orthorhombic Li2FeVF7 (Imm2); r2SCAN; maximum local spin moment: 3.790 μB
monoclinic chromium thiophosphate (CrPS4) (C2/m), biaxial ε∥ = -2.25%, (001) plane; r2SCAN; maximum local spin moment: 2.735 μB; vs experimental value: CrPS4 (C2/m): ordered moment 2.8 μB (for Cr, give or take 0.1, at 3 K, by neutron diffraction, on a powder)
cubic MgCu3O4 (P-43m), under 12 GPa pressure; PBE; maximum local spin moment: 0.496 μB
monoclinic Na2CoHfO4 (C2/m); PBEsol; maximum local spin moment: 2.551 μB